TiSb$_2$O$_6$F$_2$ (P$\bar{3}$m1) by r2SCAN+D3(BJ) (remark: doubtful) => mean NN distance 1.866 Å, cell parameter along the c axis 4.964 Å, average distance from the Sb site to its 4 nearest neighbors 1.862 Å
ZrTa7 (P4/mmm) by EAM (force field) => isotropic shear modulus μ (Hill approximation) 65.38 GPa, isotropic Young's modulus in the Voigt–Reuss–Hill (VRH) scheme 175.4 GPa, C$_{11}$ 283.6 GPa, C$_{12}$ 123.4 GPa, C$_{13}$ 151.1 GPa, C$_{33}$ 242.6 GPa
Co$_2$Ga$_3$ (P$\bar{3}$m1) by vdW-DF-cx (remark: doubtful: it includes the strain energy of another functional's geometry) => E$_{form}$ -0.2 eV/atom
GdC$_2$ (C2/c) by PET-OMat-S (machine-learned potential) => V/N 15 A^3/atom
V3WCo4Ge4 (Pm) by HSE06 hybrid DFT => DOS within ~0.4 eV of E$_F$ 0.341 states/eV per atom
AlGa$_4$NAs$_4$ (R3m) by r2SCAN meta-GGA => calculated VBM–CBM gap 0.0 eV
Fe$_3$CuPtNi$_7$ (Pmmm) by DFT (PBEsol) => DOS within ~0.4 eV of E$_F$ 0.901 states/eV per atom, spin polarization near E$_F$ -60.47 %, maximum site-projected spin moment 2.941 μ_B
NbCu$_3$ (Fm$\bar{3}$m) by DFT (PBEsol) => DOS within ~0.2 eV of E$_F$ 0.371 states/eV per atom, Fermi-surface average of v$_F$ 4.023 10⁵ m/s, isotropic shear modulus μ (Hill approximation) 54.38 GPa, isotropic Young's modulus in the Voigt–Reuss–Hill (VRH) scheme 148.4 GPa, ν$_H$ 0.365
MgScZn (P4/nmm) by PET-OMat-S (machine-learned potential) => lowest optical phonon frequency at Γ (imaginary shown as negative) 85.12 cm⁻¹
In$_2$MnZnF$_6$ (Fm$\bar{3}$m), -3% uniaxial strain parallel to [110] by r2SCAN meta-GGA => total magnetic moment per atom 0.5 μB/atom
Nb$_2$MoTe$_6$ (C2/m) by rev-vdW-DF2 => V/N 26 A^3/atom
Y$_4$Co$_3$Pt (P4/mmm) by DFT (PBEsol) => total magnetic moment per atom 0.1 μB/atom
HfPt$_3$Se$_6$Te$_2$ (P3m1) by DFT-LDA (remark: doubtful: it includes the strain energy of another functional's geometry) => E$_{form}$ -0.6 eV/atom
MgPb$_3$Se$_2$Te$_2$ (R3m), -3% biaxial strain in (10$\bar{1}$0), no Poisson relaxation by DFT (PBEsol) (remark: doubtful: the gap is so narrow that the bands may be inverted) => m$_e$* 0.19 m_e
NiFe8Pt3 (P2/m) by HSE06 hybrid DFT => total magnetic moment per atom 2.3 μB/atom
Al$_2$GeSe (I$\bar{4}$2d), -1.6% biaxial strain parallel to (001) by DFT (PBEsol) => m$_e$* 0.32 m_e
Cu$_4$Zn$_2$SiGeSe$_4$Te$_4$ (Amm2) by MACE-MPA-0 (machine-learned potential) => isotropic shear modulus μ (Hill approximation) 19.95 GPa, isotropic Young's modulus in the Voigt–Reuss–Hill (VRH) scheme 52.91 GPa, ν$_H$ 0.326, v$_L$ (polycrystal) 3.770 km s⁻¹, polycrystalline transverse sound velocity 1.915 km s⁻¹, elastic Debye temperature θ$_D$ 218.4 K
Ni3Cd (I4/mmm) by DFT-LDA (remark: doubtful: it includes the strain energy of another functional's geometry) => E$_{form}$ 0.1 eV/atom
SnB$_2$O$_3$F$_2$ (P31m) by r2SCAN meta-GGA => m$_h$* (harmonic average over directions) 1.531 m_e, isotropic shear modulus μ (Hill approximation) 54.11 GPa, isotropic Young's modulus in the Voigt–Reuss–Hill (VRH) scheme 128.9 GPa, C$_{11}$ 247.9 GPa, C$_{12}$ 65.51 GPa
TaSn$_3$Se$_8$ (P3m1) by rev-vdW-DF2 (remark: doubtful: the average over energy may be far from the value at the Fermi level itself, and can even change the other way) => DOS within ~0.4 eV of E$_F$ 0.248 states/eV per atom
FeCo4Mn (P6/mmm) by rVV10 => V/N 12 A^3/atom
rutile RuO$_2$ by GFN1-xTB (tight binding) => V/N 11 A^3/atom; vs experiment: volume 10.45 Å³/atom (diffraction)
AuNiP (P4/nmm), using the RhNiP cell parameters by HSE06 hybrid DFT => calculated VBM–CBM gap 0.0 eV
SrCrO$_2$ (P4/mmm), using the SrCuO$_2$ cell parameters by PBEsol+SOC => calculated VBM–CBM gap 0.0 eV